First-principles data

Nb3Sb (space group Pm-3n), -3.6% biaxial strain in the (001) plane
functional: LDA
V/N: 16.8 Å3/atom
lab value: unstrained Nb3Sb (Pm-3n): volume 18.24 Å³/atom (diffraction)

In2NP (space group R3m, rhombohedral), (0001) plane strained biaxially by +1%
functional: WC
V/N: 20.9 Å3/atom

ZrTiSn2 (space group Pmn21), -1.5% biaxial strain in the (010) plane
functional: r²SCAN
V/N: 21.4 Å3/atom

CsRbCl2 (space group P-3m1)
functional: LDA
V/N: 35.0 Å3/atom